{"formula": "C26H28N4O2", "sg": "P21/c", "xc": "rVV10", "remark": "without LO-TO splitting", "ω_max(Γ) [cm-1]": 3133}
{"formula": "NaBaHgSb", "sg": "F-43m, no. 216", "xc": "r²SCAN", "remark": "doubtful", "directionally averaged hole effective mass (harmonic mean) [mₑ]": 1.002}
{"formula": "Hf2CoSi2", "sg": "C2/m, no. 12", "case": "-1.5% isotropic strain within the (001) plane", "xc": "r²SCAN", "distance from hafnium to the furthest atom in its first coordination sphere [Å]": 3.521, "(001) out-of-plane strain [%]": 0.975}
{"formula": "Cu3SbS4", "sg": "P-43m, no. 215", "case": "-3% biaxial strain parallel to (110), zero out-of-plane strain", "xc": "SevenNet-l3i5 (machine-learned potential)", "ΔE vs. the undeformed cell [meV atom⁻¹]": 7.528, "average in-plane stress (σxx + σyy)/2 (tensile > 0) [GPa]": -2.029}
{"formula": "ZrPdAuIn", "sg": "F-43m, no. 216", "case": "+2% isotropic strain within the (111) plane", "xc": "LDA", "DOS near EF (about ±0.2 eV) [states/eV per atom]": 0.466, "mean carrier speed at the Fermi energy [10⁵ m/s]": 5.644}
{"formula": "C2H6Zn", "sg": "P21/c", "xc": "r2SCAN+D3(BJ)", "volume per atom [A^3/atom]": 9.3, "measured": "volume = 10.61 Å³/atom (150 K, diffraction)"}
{"formula": "PdAgZnTl", "sg": "F-43m, no. 216", "xc": "optB86b-vdW", "DOS near EF (about ±0.2 eV) [states/eV per atom]": 0.344, "mean carrier speed at the Fermi energy [10⁵ m/s]": 9.566}
{"formula": "ScMn3Pt12", "sg": "P4/mmm, no. 123", "xc": "PBEsol", "crystallographic density Dx [g/cm3]": 17.97, "mean nearest-neighbor separation [Å]": 2.737, "a-axis length [Å]": 3.891, "c-axis length [Å]": 15.57, "average distance from the Pt site to its 12 nearest neighbors [Å]": 2.752}